DFT results

Formula & Symmetry & Case & Theory & Remark & Result & expt. \\
\hline
hexagonal YZrNi$_{4}$Al$_{2}$ & P$\bar{6}$m2 & - & BLYP & - & volume 16 Å³ per atom & - \\
Pb4SnS4Se & R-3m & - & HSE & - & formation energy -0.5 eV per atom & - \\
LiInO2 & I-42d & - & MACE-MPA-0 (machine-learned potential) & - & volume 13 Å³ per atom & - \\
trigonal ordered Ga$_{0.75}$Al$_{0.25}$P$_{0.5}$Sb$_{0.5}$ & P3m1 & - & HSE & - & formation energy -0.3 eV per atom & - \\
orthorhombic BeCd$_{2}$O$_{3}$ & Imm2 & (001)-plane biaxial strain: -0.8% & MACE-MPA-0+D3(BJ) (machine-learned potential) & - & lowest optical phonon at the zone centre (negative if imaginary) 64.68 cm⁻¹ & - \\
monoclinic RbKLiAs & P2$_{1}$/m & - & MACE-MPA-0 (machine-learned potential) & - & lowest optical phonon at the zone centre (negative if imaginary) 50.93 cm⁻¹ & - \\
monoclinic ordered Na$_{0.5}$Li$_{1.5}$BF$_{5}$ & C2/m & - & HSE & - & longest distance from F to its first shell of neighbours 1.973 Å & - \\
tetragonal ordered CdS$_{0.25}$Se$_{0.5}$Te$_{0.25}$ & P4mm & - & PET-MAD-S 1.6 (machine-learned potential) & - & formation energy -0.6 eV per atom & - \\
tetragonal TaRu$_{2}$Pt & I$\bar{4}$m2 & - & r2SCAN-L & - & calculated band gap 0.0 eV & - \\
hexagonal titanium monosulphide & P$\bar{6}$m2 & +0.75% [1$\bar{1}$00]/[0001] shear strain & MACE-MPA-0 (machine-learned potential) & without LO-TO splitting & highest zone-center phonon 296 cm⁻¹ & - \\
ZnGeO3 & R-3 & on the lattice of ZnHfO3 & r2SCAN+rVV10 & - & calculated smallest direct gap 1.670 eV & - \\
CaZn4S5 & I-4m2 & - & r²SCAN & - & electron effective mass 0.23 electron masses & - \\
orthorhombic Y$_{2}$PdZnAl$_{4}$ & Amm2 & - & PBEsol+DMFT & - & largest lasting moment of a d shell in the paramagnet 0.010 μB; largest instantaneous moment of a d shell 0.756 μB; mass enhancement of the quasiparticles 1.002 & - \\
rhombohedral ordered Mg$_{0.2}$Hg$_{0.2}$Zn$_{0.6}$Te & R3m & - & MACE-MPA-0 (machine-learned potential) & - & lowest optical phonon at the zone centre (negative if imaginary) 22.94 cm⁻¹ & - \\
tetragonal Ti$_{2}$N$_{2}$O & I4/mmm & - & DFT-LDA & - & shear modulus (Hill average) 44.70 GPa; Young's modulus (Hill average) 124.3 GPa; elastic constant C11 232.1 GPa; elastic constant C12 198.0 GPa; elastic constant C13 146.9 GPa & - \\
BeAg2SnTeSe3 & P1 & - & SOGGA & - & energy of mixing from BeAg2SnSe4 and BeAg2SnTe4 in the I-4 structure 6.845 meV/atom & - \\
tetragonal Mg$_{2}$Sc$_{2}$Cu & I4/mmm & uniaxially strained by -1% along [100] & r2SCAN+rVV10 & - & volume 20 Å³ per atom & - \\
rhombohedral Mo$_{2}$Si$_{3}$C$_{5}$ & R3m & (0001)-plane biaxial strain: +1% & HSE & - & calculated band gap 0.0 eV & - \\
Ba2Cu3 & R-3m & - & MACE-MPA-0 (machine-learned potential) & without LO-TO splitting & highest zone-center phonon 125 cm⁻¹ & - \\
trigonal Al$_{4}$Se$_{3}$SCl$_{4}$ & P3m1 & - & PET-OMAD-S+D3(BJ) (machine-learned potential) & - & elastic constant C44 5.92 GPa; highest zone-centre vibration of the computed cell 562.7 cm⁻¹; energy of mixing from AlSCl and AlSeCl in the P3m1 structure 1.719 meV/atom; Poisson's ratio (Hill average) 0.275 & - \\
ScBi3Se4Cl4 & Cm & - & MACE-MPA-0+D3(BJ) (machine-learned potential) & - & shear modulus (Hill average) 12.76 GPa; Young's modulus (Hill average) 32.99 GPa; highest zone-centre vibration of the computed cell 276.6 cm⁻¹; energy of mixing from BiSeCl and ScSeCl in the P63mc structure 1.264 meV/atom; Poisson's ratio (Hill average) 0.292 & - \\
BeMg3SeTe2S & Cm & - & DFT-LDA & doubtful: it includes the strain energy of another functional's geometry & formation energy -0.8 eV per atom & - \\
orthorhombic strontium dioxide & Cmcm & - & TM & doubtful: it relaxed to a cell whose proportions differ from the given one's by over 8% & volume 17 Å³ per atom & SrO2 (I4/mmm): volume = 13.76 Å³/atom (diffraction) \\
tetragonal Ba$_{2}$H$_{2}$BrI & P4mm & - & HSEsol & - & volume 26 Å³ per atom & - \\
ZrAuAl & F-43m & - & PET-OMAD-S (machine-learned potential) & - & shear modulus (Hill average) 58.54 GPa; Young's modulus (Hill average) 152.8 GPa; elastic constant C11 196.5 GPa; elastic constant C12 97.71 GPa; elastic constant C44 65.58 GPa; Poisson's ratio (Hill average) 0.305 & - \\
cubic NiAg$_{7}$ & Fm$\bar{3}$m & - & r²SCAN & - & density of states within about 0.2 eV of the Fermi level 0.278 states/eV per atom & - \\
rhombohedral Ga$_{7}$P$_{3}$As$_{4}$ & R3m & - & HISS & - & calculated band gap 2.0 eV & - \\
orthorhombic Hf$_{3}$InN & Cmcm & - & HSE & - & formation energy -0.9 eV per atom & - \\
trigonal KMgAsCl$_{6}$ & P312 & constrained to the KMgSbCl$_{6}$ lattice & r²SCAN & without LO-TO splitting & highest zone-center phonon 289 cm⁻¹ & - \\
orthorhombic SnGe$_{2}$ & Imm2 & - & MACE-MPA-0 (machine-learned potential) & - & formation energy 0.0 eV per atom & - \\
Pt3In2Cu & P-3m1 & - & HISS & - & calculated band gap 0.0 eV & - \\
rhombohedral Ta$_{2}$PtAl$_{3}$ & R$\bar{3}$m & - & GGA-PBEsol & - & lowest optical phonon at the zone centre (negative if imaginary) 89.43 cm⁻¹ & - \\